Computed values

Within r2SCAN+rVV10, MgMnN₂ (R3̄m) is found to have a magnetic moment per atom of 0.00 μB per atom. BaCuSF (barium copper sulfide fluoride) (P4/nmm) was studied in r2SCAN+rVV10, where its magnetic moment per atom equals 0.00 μB per atom. Within DFT-r2SCAN, La₄Bi₂Te (I4/mmm) (remark: the magnetic order is undecided) is found to have a magnetic moment per atom of 0.04 μB per atom. CdSbBr (P2₁/m) was studied in rev-vdW-DF2, where its magnetic moment per atom equals 0.00 μB per atom. Within DFT-HSE06, Cs₂Mg₃SnP₄ (Cm) is found to have a magnetic moment per atom of 0.00 μB per atom. U₂Tc (Cmmm) was studied in r2SCAN+rVV10, where its magnetic moment per atom equals 0.07 μB per atom. CuRuO₄ (Pnc2) was studied in DFT-r2SCAN, where its magnetic moment per atom equals 0.00 μB per atom. Ti2V2C3 (C2/m) was studied in DFT-PBEsol, where its magnetic moment per atom equals 0.00 μB per atom. Ni₃Sn (P6₃/mmc) was studied in DFT-r2SCAN, where its magnetic moment per atom equals 0.00 μB per atom. Within DFT-r2SCAN, Sc₂AlSi (Amm2) is found to have a magnetic moment per atom of 0.00 μB per atom. Within DFT-r2SCAN, SrNiSi3 (I4mm) is found to have a magnetic moment per atom of 0.00 μB per atom. Within DFT-r2SCAN, Na₅AuO₃ (C2/m) is found to have a magnetic moment per atom of 0.00 μB per atom. orthorhombic elemental iodine (Cmce) was studied in r2SCAN+rVV10, where its magnetic moment per atom equals 0.00 μB per atom. Mg₂Ge₃O₈ (C2/m) was studied in DFT-r2SCAN, where its magnetic moment per atom equals 0.00 μB per atom. Within DFT-r2SCAN, YPt2In (P63/mmc) is found to have a magnetic moment per atom of 0.00 μB per atom. Within DFT-r2SCAN, La₁₂Ni₆Ag (Im3̄) is found to have a magnetic moment per atom of 0.00 μB per atom. SrCa₃Pt (Cmmm) was studied in DFT-r2SCAN, where its magnetic moment per atom equals 0.00 μB per atom. 1T-titanium disulphide was studied in r2SCAN+rVV10, where its magnetic moment per atom equals 0.00 μB per atom. Within r2SCAN+rVV10, SbN (antimony mononitride) (P3m1) is found to have a magnetic moment per atom of 0.00 μB per atom. Within r2SCAN+rVV10, Cd₅Te₄Se (Imm2) is found to have a magnetic moment per atom of 0.00 μB per atom. Cs₂₄Cr₇O₂₅(SO₃) (P1) was studied in DFT-HSE06 (remark: the magnetic order is undecided), where its magnetic moment per atom equals 0.03 μB per atom. Within r2SCAN+rVV10, Ti₃NbPb₂C₂ (P3m1) is found to have a magnetic moment per atom of 0.00 μB per atom. Within r2SCAN+U, Y₇InCr₈Te₈O₄₈ (P1̄) is found to have a magnetic moment per atom of 0.00 μB per atom. ErFe₅Al₇ (Imm2) was studied in DFT-r2SCAN (remark: 4f moments left out), where its magnetic moment per atom equals 0.80 μB per atom. As measured, ErFe5Al7 (alloy, I4/mmm) has a saturation moment per atom of 0.1 μB (2 K, magnetization). Within DFT-r2SCAN, Ag₁₆Mg₇SnO₃₂ (I4̄) is found to have a magnetic moment per atom of 0.00 μB per atom. Pr3RuSi3 (C2/m) was studied in DFT-r2SCAN (remark: 4f moments left out), where its magnetic moment per atom equals 0.00 μB per atom. Within DFT-r2SCAN, HfMnSb₂ (P3̄m1) is found to have a magnetic moment per atom of 1.07 μB per atom. Mn₂Fe(PO₄)₃ (Pm) was studied in r2SCAN+U, where its magnetic moment per atom equals 0.03 μB per atom. InGa7Sb8 (F-43m) was studied in DFT-r2SCAN, where its magnetic moment per atom equals 0.00 μB per atom. Within r2SCANh, Ca8Ti8Te7SeO48 (P312) is found to have a magnetic moment per atom of 0.00 μB per atom. Within r2SCAN+rVV10, MgBe2N2 (P-3m1) is found to have a magnetic moment per atom of 0.00 μB per atom. Within DFT-r2SCAN, BaAu₂F₈ (I4̄) is found to have a magnetic moment per atom of 0.00 μB per atom.